{"compound": "Ba3SrMg2Si4O14", "space_group": "Cm, monoclinic", "method": "PET-OMAD-S (machine-learned potential)", "volume per atom [Å³ per atom]": 15}
{"compound": "ZrRuCo4", "space_group": "F-43m, cubic", "method": "PBEsol", "DOS near EF (about ±0.2 eV) [states/eV per atom]": 1.119, "spin polarization near the Fermi level [%]": -57.07, "largest local magnetic moment (spin contribution) [μB]": 1.444}
{"compound": "MgHgZn3Se5", "space_group": "Imm2, orthorhombic", "method": "PBEsol", "directionally averaged hole effective mass (harmonic mean) [mₑ]": 0.246}
{"compound": "Cs2Rb2HgSb2", "space_group": "R-3m, rhombohedral", "system": "constrained to the Cs2K2HgSb2 lattice", "method": "r²SCAN", "polycrystalline shear modulus in the Voigt-Reuss-Hill approximation [GPa]": 4.96, "isotropic Young's modulus in the Voigt–Reuss–Hill (VRH) scheme [GPa]": 13.24, "second-order elastic constant C11 [GPa]": 20.56, "second-order elastic constant C12 [GPa]": 9.77, "second-order elastic constant C13 [GPa]": 7.51}
{"compound": "DyCu2Pb", "space_group": "Fm-3m, cubic", "method": "r²SCAN", "lowest zone-center optical phonon frequency (negative if imaginary) [1/cm]": 51.29}
{"compound": "Cd4SnO5", "space_group": "I4, tetragonal", "method": "PBEsol", "CBM effective mass [mₑ]": 0.65}
{"compound": "PbHg2SSe2", "space_group": "P3m1, trigonal", "method": "PBEsol+D3(BJ)", "remark": "doubtful: it includes the strain energy of another functional's geometry", "formation energy from the elements [eV per atom]": -0.3}
{"compound": "Pb6Zn4Se4TeS5", "space_group": "Pm", "method": "PBEsol", "directionally averaged hole effective mass (harmonic mean) [mₑ]": 0.426}
{"compound": "Y2TiMoCSi2", "space_group": "Cm, monoclinic", "system": "Cm atomic arrangement with 100% mixed pairs", "method": "r²SCAN", "DOS near EF (about ±0.4 eV) [states/eV per atom]": 0.562}
{"compound": "Ti8Ru3Cu5", "space_group": "P4mm", "method": "SevenNet-0 (machine-learned potential)", "formation energy from the elements [eV per atom]": -0.3}
{"compound": "PrVO3", "space_group": "Pm-3m", "method": "r²SCAN", "net magnetization [μB/atom]": 0.8}
{"compound": "Ca3CoO", "space_group": "Pm-3m, cubic", "system": "magnetic configuration: parallel", "method": "LDA", "net magnetization [μB/atom]": 0.1}
{"compound": "NiSe", "space_group": "Cmcm", "method": "r²SCAN", "DOS near EF (about ±0.4 eV) [states/eV per atom]": 0.669, "polycrystalline shear modulus in the Voigt-Reuss-Hill approximation [GPa]": 23.06, "isotropic Young's modulus in the Voigt–Reuss–Hill (VRH) scheme [GPa]": 65.19, "Poisson's ratio νH in the Hill approximation": 0.413, "polycrystalline longitudinal sound velocity [km/s]": 4.552, "S-wave velocity of the polycrystalline material [km/s]": 1.752}
{"compound": "MgIrRuCoC", "space_group": "Pmmm", "method": "HSE06", "formation energy from the elements [eV per atom]": 0.0}
{"compound": "YOI", "space_group": "P4/nmm, tetragonal", "method": "HISS", "calculated electronic band gap [eV]": 4.8}
{"compound": "VNiSi3", "space_group": "Cmmm, orthorhombic", "method": "HSE06", "net magnetization [μB/atom]": 0.4}
{"compound": "Co2CuAl", "space_group": "P4/mmm, tetragonal", "method": "PET-OMat-S (machine-learned potential)", "incompressibility [GPa]": 159}
{"compound": "Rb2TaBr6", "space_group": "Fm-3m", "system": "on the lattice of Cs2TaBr6", "method": "HSE06", "DOS near EF (about ±0.2 eV) [states/eV per atom]": 1.098, "second-order elastic constant C44 [GPa]": 5.20}
{"compound": "Zn3Hg5Se4Te4", "space_group": "P3m1, trigonal", "system": "Cm atomic arrangement with 50% mixed pairs", "method": "revTPSS", "remark": "doubtful: it includes the strain energy of another functional's geometry", "energy relative to the Cm ordering with 58% unlike pairs [meV/atom]": -5.828}
{"compound": "CsPbSb", "space_group": "P6_3mc, hexagonal", "method": "vdW-DF-C09", "incompressibility [GPa]": 23}
{"compound": "Pu3Ge", "space_group": "P4mm, tetragonal", "method": "rMS-RPBEl", "net magnetization [μB/atom]": 0.0}
{"compound": "CuTa2O6", "space_group": "P42/mnm", "method": "r²SCAN", "largest local magnetic moment (spin contribution) [μB]": 0.693}
{"compound": "C8H10P2", "space_group": "P2_1/c, monoclinic", "method": "HSE06+D3(BJ)", "volume per atom [Å³ per atom]": 11}
{"compound": "ordered Cd0.6Zn0.4Te", "space_group": "Cm, monoclinic", "method": "vdW-DF-cx", "calculated minimum direct energy gap [eV]": 0.837, "measured": "Cd0.6Zn0.4Te (alloy, F-43m): band gap = 1.84 eV (film, 4.5 K, exciton photoluminescence plus binding energy)"}